Computed values

compound, symmetry, system, method, remark, result, expt.
MgV₂Cl₆, No. 12, "neutral chlorine vacancy defect (next to 2 Mg and 1 V), 27-atom host supercell", HSE06+D3(BJ), not the ground state, calculated largest energy gap near the Fermi level 1.924 eV; calculated occupied-unoccupied gap 1.924 eV; total magnetic moment per cell 19 μ_B; maximum local spin moment 2.831 μ_B, -
AgCu₂PS₄, No. 31, "iron on the copper site, substitution level 1/8", LDA, -, calculated largest energy gap near the Fermi level 0.302 eV; calculated occupied-unoccupied gap 0.302 eV, -
KCuS, No. 62, -, r2SCAN+rVV10, -, calculated largest energy gap near the Fermi level 1.999 eV; calculated occupied-unoccupied gap 1.999 eV, -
ilmenite-type zinc metagermanate, -, "copper on the germanium site, substitution level 1/8", GAM, -, calculated largest energy gap near the Fermi level 1.536 eV; calculated occupied-unoccupied gap 0.000 eV, -
Rb2NiCl5, I4mm, "Ba substituting for Rb, 1 in 8", r²SCAN, -, calculated largest energy gap near the Fermi level 0.528 eV; calculated occupied-unoccupied gap 0.076 eV, -
Cu2PtC6N8H6, P-3m1, -, LDA, -, calculated largest energy gap near the Fermi level 2.459 eV; calculated occupied-unoccupied gap 2.459 eV, -
GeCu₂O₄, No. 15, "sulfur on the oxygen site, substitution level 1/16", rev-vdW-DF2, doubtful, calculated largest energy gap near the Fermi level 0.572 eV, -
calcium tungstate, No. 141, "nitrogen on the oxygen site, substitution level 1/24", r2SCAN0, doubtful, calculated largest energy gap near the Fermi level 3.448 eV, -
ilmenite-type ZnSnO3, R-3, "Mn substituting for Sn, 1 in 8", vdW-DF-C09, -, calculated largest energy gap near the Fermi level 1.439 eV; calculated occupied-unoccupied gap 1.439 eV, "undoped ZnSnO3 (R-3): optical gap = 3.7 eV (at an unstated temperature, by optical absorption)"
ordered PbSe₀.₇₅Te₀.₂₅, No. 44, "antimony on the lead site (site 2 of 3), substitution level 1/16", r²SCAN, doubtful: this method may have relaxed the cell to another structure than the given one, calculated largest energy gap near the Fermi level 0.561 eV; calculated occupied-unoccupied gap 0.000 eV, -
CsRbAuP, Ama2, "neutral Cs-on-Rb antisite, 32-atom cell", HSE06, -, calculated largest energy gap near the Fermi level 1.484 eV; calculated occupied-unoccupied gap 1.484 eV, -
CaPb₂SnTe₄, No. 10, "neutral tellurium vacancy defect (next to 1 Ca, 3 Pb and 2 Sn), 32-atom host supercell", HSE06, -, calculated largest energy gap near the Fermi level 0.928 eV; calculated occupied-unoccupied gap 0.928 eV, -
Ca₂CdO₃, No. 164, -, SCAN, -, calculated largest energy gap near the Fermi level 2.896 eV; calculated occupied-unoccupied gap 2.896 eV, -
zircon-type scandium vanadate, -, "tin on the scandium site, substitution level 1/6", HSE06, -, calculated largest energy gap near the Fermi level 3.192 eV; calculated occupied-unoccupied gap 0.882 eV; total magnetic moment per cell 1 μ_B; maximum local spin moment 0.183 μ_B, "undoped ScVO4 (I41/amd): optical gap = 3.49 eV (77 K, lowest band of the luminescence excitation spectrum)"
PdSiS3, C2/m, "Sb substituting for Pd, 1 in 6", mTASK, -, calculated largest energy gap near the Fermi level 0.613 eV; calculated occupied-unoccupied gap 0.208 eV, -
cubic zinc peroxide, -, "phosphorus on the oxygen site, substitution level 1/32", r²SCAN, -, calculated largest energy gap near the Fermi level 2.015 eV; calculated occupied-unoccupied gap 0.000 eV, "ZnO2 (Pa-3): band gap = 4.6 eV (nanostructure, optical absorption)"
Sn4PtS9Se, Cm, "Pb substituting for Sn (site 4 of 4), 25% Pb", DD-RSH-CAM, -, calculated largest energy gap near the Fermi level 1.579 eV; calculated occupied-unoccupied gap 1.579 eV, -
breyite (calcium metasilicate), -, -, MVS, -, calculated largest energy gap near the Fermi level 5.939 eV; calculated occupied-unoccupied gap 5.939 eV, -
LaOH, No. 166, -, HSE06, -, calculated largest energy gap near the Fermi level 4.139 eV; calculated occupied-unoccupied gap 4.139 eV, -
Cd2SeTe, P3m1, "I substituting for Te, 1 in 9", HSE06, -, calculated largest energy gap near the Fermi level 1.035 eV; calculated occupied-unoccupied gap 0.000 eV, -
karrooite (magnesium dititanate), No. 63, "silicon on the oxygen site (next to 2 Mg and 2 Ti), substitution level 1/30", HSE06, -, calculated largest energy gap near the Fermi level 2.379 eV; calculated occupied-unoccupied gap 1.349 eV; total magnetic moment per cell 2 μ_B; maximum local spin moment 0.745 μ_B, undoped MgTi2O5 (Cmcm): band gap = 3.6 eV (298 K)
LaTaN₂O, No. 26, "calcium on the lanthanum site (8-fold site), substitution level 1/8", HSE06, -, calculated largest energy gap near the Fermi level 1.477 eV; calculated occupied-unoccupied gap 0.225 eV; total magnetic moment per cell 1 μ_B; maximum local spin moment 0.299 μ_B, "undoped LaTaN2O (C2/m): band gap = 1.99 eV (powder, diffuse reflectance)"
Cu₂ZnGeTe₄, No. 121, "sodium on the zinc site, substitution level 1/4", HSE06, -, calculated largest energy gap near the Fermi level 0.617 eV; calculated occupied-unoccupied gap 0.000 eV, -
SrZrGeO5, C2/c, -, GW (G0W0@HSE06), -, calculated largest energy gap near the Fermi level 6.343 eV; calculated occupied-unoccupied gap 6.343 eV, -
MgCd3Te4, Amm2, -, LC-ωPBE, -, calculated largest energy gap near the Fermi level 6.485 eV; calculated occupied-unoccupied gap 6.485 eV, -
tetragonal zinc phosphide, -, "selenium on the phosphorus site (site 2 of 3), substitution level 1/16", HSE06, -, calculated largest energy gap near the Fermi level 1.137 eV; calculated occupied-unoccupied gap 0.000 eV, "undoped Zn3P2 (P42/nmc): band gap = 1.5 eV (300 K, direct)"
CuMn2InSe4, I-42m, -, PBE0, -, calculated largest energy gap near the Fermi level 2.638 eV; calculated occupied-unoccupied gap 2.638 eV; maximum local spin moment 4.388 μ_B, -
kesterite MgCu₂SnSe₄, -, -, N12, -, calculated largest energy gap near the Fermi level 0.386 eV; calculated occupied-unoccupied gap 0.098 eV, -
GeSi5, P2, -, AM05, -, calculated largest energy gap near the Fermi level 0.401 eV; calculated occupied-unoccupied gap 0.401 eV, -
MgGeAs2, I-42d, "Co substituting for Ge, 1 in 10", DD-r2SCANH, "doubtful: the run may have ended in a false, metastable or unconverged electronic or spin state", calculated largest energy gap near the Fermi level 0.550 eV; total magnetic moment per cell 1 μ_B; maximum local spin moment 1.758 μ_B, -
Ba₃FeO₄, No. 167, -, r²SCAN, -, calculated largest energy gap near the Fermi level 2.158 eV; calculated occupied-unoccupied gap 2.158 eV, -
ScGa₃Al₃N₇, No. 8, "sulfur on the nitrogen site (site 3 of 7), substitution level 1/21", HSE06, -, calculated largest energy gap near the Fermi level 2.762 eV; calculated occupied-unoccupied gap 0.828 eV; total magnetic moment per cell 1 μ_B; maximum local spin moment 0.089 μ_B, -